{"compound": "Al6NP2As3", "space_group": "P3m1", "method": "DFT-PBEsol", "formation energy [eV/atom]": -0.46}
{"compound": "tetragonal Nb₂SiN", "space_group": "P4/mmm, #123", "method": "DFT-PBE", "remark": "without LO-TO splitting", "highest zone-center phonon [cm-1]": 494}
{"compound": "orthorhombic W₂TiVO₈", "space_group": "Cmm2, #35", "method": "PET-OMAD-S (machine-learned potential)", "shear modulus (Hill average) [GPa]": 115.0, "Young's modulus (Hill average) [GPa]": 299.6, "Poisson's ratio (Hill average)": 0.302, "longitudinal speed of sound in a polycrystal [km/s]": 7.209, "transverse speed of sound in a polycrystal [km/s]": 3.837, "elastic Debye temperature [K]": 582.3}
{"compound": "orthorhombic ordered Sc₀.₇₅Al₀.₂₅N", "space_group": "Cmmm, #65", "system": "[001] axis strained uniaxially by +1%", "method": "DFT (LDA)", "volume [Å³/atom]": 10.3}
{"compound": "SnO2", "space_group": "P42/nmc", "method": "DFT (LDA)", "volume [Å³/atom]": 11.1, "measured": "SnO2 (P42/mnm): volume 11.91 Å³/atom (diffraction)"}
{"compound": "hexagonal Ta₆TiSiC₄", "space_group": "P6̄m2, #187", "method": "DFT-PBE", "formation energy [eV/atom]": -0.52}
{"compound": "ordered WS₁.₅Se₀.₅", "system": "ultrathin sheet", "method": "DFT-PBEsol", "remark": "doubtful", "electron affinity [eV]": 3.90}
{"compound": "2H-lead diiodide", "space_group": "P3̄m1, #164", "system": "under biaxial strain of -3.6% in the (0001) plane", "method": "MS2", "computed smallest direct gap [eV]": 2.484, "measured": "unstrained PbI2 (P-3m1): band gap 2.6 eV (300 K)"}